DFT results

MnAuSb [P4/nmm] by r2SCAN (remark: not the ground state; doubtful) → formation energy per atom 0.0 eV atom⁻¹
PbO₂ [C2/m], +3% uniaxial strain along [010] by r2SCAN → lowest zone-center optical phonon frequency (negative if imaginary) 76.18 cm^-1
CoZn₃N [P4/mmm] by r2SCAN → volume per atom 12 Å^3/atom
chalcopyrite SnCdSb₂, -2.4% biaxial strain in the (100) plane by optB88-vdW → calculated energy gap 0.0 eV
NbTaZr₂Ge₂ [Immm], +3% biaxial strain in the (001) plane by HSE06 → lowest zone-center optical phonon frequency (negative if imaginary) 111.5 cm^-1
GaZnSc₂ [Fm3̄m] by LDA → lowest zone-center optical phonon frequency (negative if imaginary) 152.8 cm^-1
delafossite GaCuO₂, +0.5% biaxial strain in the (10-10) plane by PBEsol (remark: without LO-TO splitting) → highest Γ-point phonon frequency 695 cm^-1; vs experimental value: unstrained GaCuO2 (rhombohedral delafossite, R-3m): highest zone-centre phonon 729 cm⁻¹ (Raman spectroscopy)
BeRbP [P6̄m2] by SCAN → volume per atom 22 Å^3/atom